First-principles data

At the DFT (r2SCAN) level, the Ca-Ga compound CaGa (No. 63) shows an Eliashberg coupling constant λ of 0.59, a partial λ of the lowest three phonon branches relative to λ_tot of 67 %, a superconducting transition temperature of 1.0 K, a Tc^aniso of 1.9 K, a superconducting transition temperature from the McMillan formula of 1.3 K and a superconducting transition temperature from the Allen–Dynes formula of 1.3 K.
According to PBEsol + spin-orbit coupling, titanium telluride (TiTe4) (No. 124) has an Eliashberg coupling constant λ of 0.22, a partial λ of the lowest three phonon branches relative to λ_tot of 37 %, a superconducting transition temperature of 0.00 K, a Tc^aniso of 0.00 K, a γ (with electron-phonon mass enhancement) of 3.5 mJ/(K² mol of formula units) and a DOS at EF summed over both spin channels of 0.24 per eV per atom.
According to DFT (r2SCAN), zirconium copper germanide (ZrCuGe) (No. 62) has an Eliashberg coupling constant λ of 0.28, a partial λ of the lowest three phonon branches relative to λ_tot of 13 %, a superconducting transition temperature of 0.00 K, a Tc^aniso of 0.00 K, a γ (with electron-phonon mass enhancement) of 3.7 mJ/(K² mol of formula units) and a DOS at EF summed over both spin channels of 0.40 per eV per atom.
At the PBEsol + spin-orbit coupling level, LaOsSi3 (I4mm) shows an Eliashberg coupling constant λ of 0.45, a partial λ of the lowest three phonon branches relative to λ_tot of 22 %, a superconducting transition temperature of 0.89 K, a Tc^aniso of 1.1 K, a superconducting transition temperature from the McMillan formula of 1.0 K and a superconducting transition temperature from the Allen–Dynes formula of 1.1 K.
According to DFT (r2SCAN), palladium sulfide (Pd3S) (No. 63) has an Eliashberg coupling constant λ of 0.20, a partial λ of the lowest three phonon branches relative to λ_tot of 28 %, a superconducting transition temperature of 0.00 K, a Tc^aniso of 0.00 K, a γ (with electron-phonon mass enhancement) of 2.5 mJ/(K² mol of formula units) and a DOS at EF summed over both spin channels of 0.22 per eV per atom.
According to DFT (r2SCAN), strontium palladium germanide (Sr3Pd4Ge4) (No. 71) has an Eliashberg coupling constant λ of 0.49, a partial λ of the lowest three phonon branches relative to λ_tot of 32 %, a superconducting transition temperature of 0.65 K, a Tc^aniso of 1.1 K, a superconducting transition temperature from the McMillan formula of 0.76 K and a superconducting transition temperature from the Allen–Dynes formula of 0.78 K.
According to DFT (r2SCAN), the Pr-Ni-In compound Pr2Ni2In (No. 127) has an Eliashberg coupling constant λ of 0.52, a partial λ of the lowest three phonon branches relative to λ_tot of 16 %, a SC transition temperature with 4f magnetism ignored of 0.99 K, an anisotropic superconducting Tc neglecting 4f magnetic moments of 1.0 K, a McMillan Tc neglecting 4f magnetic moments of 1.1 K and a superconducting Tc^AD with 4f magnetism ignored of 1.1 K.
According to DFT (r2SCAN), the Li-Pd-Ga compound Li2PdGa (No. 216) has an Eliashberg coupling constant λ of 0.44, a partial λ of the lowest three phonon branches relative to λ_tot of 52 %, a superconducting transition temperature of 0.46 K, a Tc^aniso of 0.49 K, a superconducting transition temperature from the McMillan formula of 0.56 K and a superconducting transition temperature from the Allen–Dynes formula of 0.57 K.
At the DFT (r2SCAN) level, La2PdCuGe4 (Amm2) shows an Eliashberg coupling constant λ of 0.47, a partial λ of the lowest three phonon branches relative to λ_tot of 24 %, a superconducting transition temperature of 0.62 K, a Tc^aniso of 0.65 K, a superconducting transition temperature from the McMillan formula of 0.71 K and a superconducting transition temperature from the Allen–Dynes formula of 0.72 K.
According to DFT (r2SCAN), the Zr-Ga-Bi compound Zr6GaBi2 (No. 189) has an Eliashberg coupling constant λ of 0.20, a partial λ of the lowest three phonon branches relative to λ_tot of 16 %, a superconducting transition temperature of 0.00 K, a Tc^aniso of 0.00 K, a γ (with electron-phonon mass enhancement) of 9.4 mJ/(K² mol of formula units) and a DOS at EF summed over both spin channels of 0.37 per eV per atom.
At the PBEsol + spin-orbit coupling level, the Ta-W compound Ta3W (No. 123) shows an Eliashberg coupling constant λ of 0.64, a partial λ of the lowest three phonon branches relative to λ_tot of 37 %, a superconducting transition temperature of 3.0 K, a Tc^aniso of 3.2 K, a superconducting transition temperature from the McMillan formula of 3.3 K and a superconducting transition temperature from the Allen–Dynes formula of 3.4 K.
At the PBEsol + spin-orbit coupling level, PdTe2 (P-3m1) shows an Eliashberg coupling constant λ of 0.52, a partial λ of the lowest three phonon branches relative to λ_tot of 49 %, a superconducting transition temperature of 1.0 K, a Tc^aniso of 1.2 K, a superconducting transition temperature from the McMillan formula of 1.1 K and a superconducting transition temperature from the Allen–Dynes formula of 1.2 K. Experimentally, it has an electron–phonon coupling constant of 0.572 (by McMillan's formula, McMillan equation) and a superconducting temperature of 1.69 K (C6).
At the DFT-PBEsol level, the Tb-Mg-Co compound TbMgCo4 (No. 216) shows an EPC constant λ for minority-spin electrons of 1.17 and a transport e-ph coupling strength of minority-spin electrons of 1.21.
According to DFT (r2SCAN), ZrSi2 (Cmcm) has an Eliashberg coupling constant λ of 0.23, a partial λ of the lowest three phonon branches relative to λ_tot of 20 %, a superconducting transition temperature of 0.00 K, a Tc^aniso of 0.00 K, a γ (with electron-phonon mass enhancement) of 1.8 mJ/(K² mol of formula units) and a DOS at EF summed over both spin channels of 0.21 per eV per atom.
According to DFT (r2SCAN), SrRu2P2 (I4/mmm) has an Eliashberg coupling constant λ of 0.29, a partial λ of the lowest three phonon branches relative to λ_tot of 44 %, a superconducting transition temperature of 0.00 K, a Tc^aniso of 0.00 K, a γ (with electron-phonon mass enhancement) of 4.7 mJ/(K² mol of formula units) and a DOS at EF summed over both spin channels of 0.31 per eV per atom.
According to PBEsol + spin-orbit coupling, Hf4C3N (Pm-3m) has an Eliashberg coupling constant λ of 0.33, a partial λ of the lowest three phonon branches relative to λ_tot of 17 %, a superconducting transition temperature of 0.10 K, a Tc^aniso of 0.11 K, a superconducting transition temperature from the McMillan formula of 0.13 K and a superconducting transition temperature from the Allen–Dynes formula of 0.13 K.
At the DFT (r2SCAN) level, the Ta-Nb-Mn compound TaNbMn2 (No. 123) shows an Eliashberg coupling constant λ of 0.13, a partial λ of the lowest three phonon branches relative to λ_tot of 26 %, a superconducting transition temperature of 0.00 K, a Tc^aniso of 0.00 K, a γ (with electron-phonon mass enhancement) of 2.7 mJ/(K² mol of formula units) and a DOS at EF summed over both spin channels of 0.26 per eV per atom.
At the PBEsol + spin-orbit coupling level, Nb5Sb4 (I4/m) shows an Eliashberg coupling constant λ of 0.30, a partial λ of the lowest three phonon branches relative to λ_tot of 16 %, a superconducting transition temperature of 0.00 K, a Tc^aniso of 0.00 K, a γ (with electron-phonon mass enhancement) of 14 mJ/(K² mol of formula units) and a DOS at EF summed over both spin channels of 0.51 per eV per atom. As measured, it has a superconducting temperature of 8.6 K.
According to DFT (r2SCAN), ordered Nb2In0.5Al0.5C (No. 187) has an Eliashberg coupling constant λ of 0.41, a partial λ of the lowest three phonon branches relative to λ_tot of 12 %, a superconducting transition temperature of 0.54 K, a Tc^aniso of 0.60 K, a superconducting transition temperature from the McMillan formula of 0.63 K and a superconducting transition temperature from the Allen–Dynes formula of 0.64 K.
According to DFT (r2SCAN), zirconium digermanide (No. 63) has an Eliashberg coupling constant λ of 0.30, a partial λ of the lowest three phonon branches relative to λ_tot of 16 %, a superconducting transition temperature of 0.00 K, a Tc^aniso of 0.00 K, a γ (with electron-phonon mass enhancement) of 2.3 mJ/(K² mol of formula units) and a DOS at EF summed over both spin channels of 0.25 per eV per atom. As measured, ZrGe2 (Cmcm) has a superconducting temperature of 0.3 K (oC12 (ZrSi2)).
At the PBEsol + spin-orbit coupling level, Sc5Sb4Te (I4/m) shows an Eliashberg coupling constant λ of 0.16, a partial λ of the lowest three phonon branches relative to λ_tot of 11 %, a superconducting transition temperature of 0.00 K, a Tc^aniso of 0.00 K, a γ (with electron-phonon mass enhancement) of 7.6 mJ/(K² mol of formula units) and a DOS at EF summed over both spin channels of 0.28 per eV per atom.
According to DFT (r2SCAN), ScOsGe (P-62m) has an Eliashberg coupling constant λ of 0.35, a partial λ of the lowest three phonon branches relative to λ_tot of 25 %, a superconducting transition temperature of 0.00 K, a Tc^aniso of 0.37 K, a γ (with electron-phonon mass enhancement) of 2.1 mJ/(K² mol of formula units) and a DOS at EF summed over both spin channels of 0.22 per eV per atom.
According to DFT (r2SCAN), the Ba-In compound BaIn (No. 63) has an Eliashberg coupling constant λ of 0.27, a partial λ of the lowest three phonon branches relative to λ_tot of 13 %, a superconducting transition temperature of 0.00 K, a Tc^aniso of 0.00 K, a γ (with electron-phonon mass enhancement) of 1.6 mJ/(K² mol of formula units) and a DOS at EF summed over both spin channels of 0.27 per eV per atom.
According to DFT (r2SCAN), palladium tin silicide (Pd5SnSi) (No. 123) has an Eliashberg coupling constant λ of 0.13, a partial λ of the lowest three phonon branches relative to λ_tot of 34 %, a superconducting transition temperature of 0.00 K, a Tc^aniso of 0.00 K, a γ (with electron-phonon mass enhancement) of 2.7 mJ/(K² mol of formula units) and a DOS at EF summed over both spin channels of 0.15 per eV per atom.